Calculated properties

wurtzite MgTe (P63mc), +1.5% biaxial strain in the (0001) plane / HSE12s / calculated Eg: 3.16 eV; vs observed: unstrained MgTe (β, wurtzite, P63mc): band gap 3.49 eV (direct)
IrAgCu2 (P4/mmm), at 10 GPa / HSE06 hybrid DFT / calculated Eg: 0.00 eV
Na3TeF (Pm-3m), uniaxial strain ∥ [111]: +2.4% / HSE06 hybrid DFT / calculated Eg: 3.12 eV
LiNbO3-type ZnTiO3 (R3c) / r²SCAN+D3(BJ)-ATM / calculated Eg: 3.28 eV; vs observed: ZnTiO3 (R-3): band gap 3.1 eV
graphite (C) (P6_3/mmc), uniaxial strain ∥ [1-100]: -1% / HISS / calculated Eg: 0.00 eV; vs observed: unstrained C (graphite, P63/mmc): band gap 0.0 eV (0 K)
ZnIn2SnO6 (R3) / r²SCAN+rVV10 / calculated Eg: 1.88 eV
InGaN2 (R-3m) / HSE06 hybrid DFT / calculated Eg: 1.77 eV; vs observed: In0.5Ga0.5N (alloy, wurtzite, P63mc): band gap 1.75 eV (film, 295 K, optical absorption)
Ga3AlP2As2 (Fmm2), sheared by +3.6% between the [010] and [001] axes / HSE06 hybrid DFT / calculated Eg: 1.73 eV
Cd2Pb2SSe3 (P3m1) / DFT-LDA / calculated Eg: 0.91 eV
Pd4Ag3 (I4/mmm) / HSE06 hybrid DFT / calculated Eg: 0.00 eV
ordered Ge0.375Si0.625 (R3m), uniaxial strain ∥ [0001]: -1.6% / mBJ / calculated Eg: 1.06 eV
AuBS2 (P2_1), using the AgBS2 cell parameters / SCAN0 / calculated Eg: 2.34 eV
HgIn4As4Se (R3m) / r²SCAN+SOC / calculated Eg: 0.00 eV
ordered HfS1.5Se0.5 (Pm) / HSE06 hybrid DFT / calculated Eg: 1.57 eV
MgHg3S2Te2 (R3m) / HSE06 hybrid DFT / calculated Eg: 0.00 eV
CuHg2BSe2S2 (Pmn2_1) / HLE17 / calculated Eg: 0.89 eV